{"formula": "In2Al2P3As", "sg": "Pm", "case": "cell parameters taken from In2Al2P3Sb", "xc": "MACE-MPA-0 (machine-learned potential)", "G_Hill [GPa]": 31.68, "Hill-averaged Young's modulus [GPa]": 81.06, "Poisson's ratio (Hill)": 0.279, "speed of sound (longitudinal, polycrystalline) [km/s]": 5.295, "polycrystalline transverse sound velocity [km/s]": 2.930, "Debye temperature Θ_D from the average sound velocity [K]": 330.7}
{"formula": "hafnium tantalum oxide (HfTa3O8)", "sg": "C2/m", "case": "cell parameters taken from HfTi3O8", "xc": "DFT (r2SCAN)", "average nearest-neighbor distance [Å]": 1.970, "average distance from the Ta site to its 6 nearest neighbors [Å]": 2.000}
{"formula": "intermetallic NbW", "sg": "I4_1/amd", "xc": "DFT (r2SCAN)", "remark": "doubtful: it includes the strain energy of another functional's geometry", "formation energy from the elements [eV atom⁻¹]": -0.01}
{"formula": "PbZrO3", "sg": "Pnma", "case": "+1% uniaxial strain along [010]", "xc": "DFT (PBEsol)", "average volume per atom [Å³/atom]": 14.0, "experimental value": "unstrained PbZrO3 (Pbam): volume 14.25 Å³/atom (300 K, diffraction)"}
{"formula": "Pb2ZrSiO6", "sg": "Amm2", "xc": "HSE06@PBE", "computed E_g^dir [eV]": 3.279}
{"formula": "lanthanum lutetium oxide", "sg": "R-3c", "xc": "DFT (r2SCAN)", "lowest ω_opt(Γ) (< 0 if imaginary) [cm-1]": -105.6}
{"formula": "dipotassium tritelluride", "sg": "Pnma", "case": "(001) biaxial strain, ε = +2.25%", "xc": "DFT (PBE)", "elastic strain energy [meV/atom]": 2.984, "mean biaxial stress (tension positive) [GPa]": 0.535}
{"formula": "magnesium copper germanide (Mg2CuGe)", "sg": "F-43m", "xc": "DFT (PBE)", "formation energy from the elements [eV atom⁻¹]": 0.07}
{"formula": "GeSb2SeTe3", "case": "nanosheet", "xc": "SCAN", "remark": "doubtful: the k-points may have missed a band edge, or a crossing of bands", "harmonic mean of the directional hole effective masses [m_e]": 0.361}
{"formula": "rock-salt hafnium mononitride", "case": "(001) biaxial strain, ε = +0.75%", "xc": "MACE-MPA-0 (machine-learned potential)", "elastic strain energy [meV/atom]": 2.198, "mean biaxial stress (tension positive) [GPa]": 3.953}
{"formula": "GeBi3InTe7", "sg": "P3m1", "xc": "HSE06@PBE", "computed E_g^dir [eV]": 0.843}
{"formula": "A-type Y2O3", "sg": "P-3m1", "xc": "GW (G0W0 from PBE)", "computed electronic band gap [eV]": 5.73, "experimental value": "Y2O3 (Ia-3): band gap 5.6 eV (approximate)"}